Calculated properties

Formula	Space group	System	Method	Remark	Result	expt.
Al3Cr4	I4/mmm, No. 139	(001) in-plane biaxial strain of +1.6%	r2SCAN meta-GGA	doubtful	volume 13.7 Å³ per atom	-
CaTi2O4-type magnesium aluminate	-	(001) in-plane biaxial strain of +2.4%	PET-MAD-S 1.6 (machine-learned potential)	-	volume 8.8 Å³ per atom	unstrained MgAl2O4 (Fd-3m): volume = 9.45 Å³/atom (diffraction)
tungsten trioxide	Pbcn, No. 60	-	HSE06 hybrid DFT	-	longest distance from W to its first shell of neighbours 2.110 Å	-
As5Ga2In3	C2, No. 5	-	r2SCAN meta-GGA	-	mean distance from the As site to its 4 nearest neighbours 2.570 Å	-
Nb3WPt8	Immm	-	SevenNet-l3i5 (machine-learned potential)	-	formation energy -0.59 eV per atom	-
C2H5F6N2Bi	P21/c	on the lattice of C2H5F6N2Sb	DFT-LDA	-	calculated band gap 2.18 eV	-
AgCNO	P-1, No. 2	-	r2SCAN+D3(BJ)	-	formation energy 0.36 eV per atom	-
Cd5Zn2S6Se	R3m	-	HSE06 hybrid DFT	-	calculated smallest direct gap 2.171 eV	-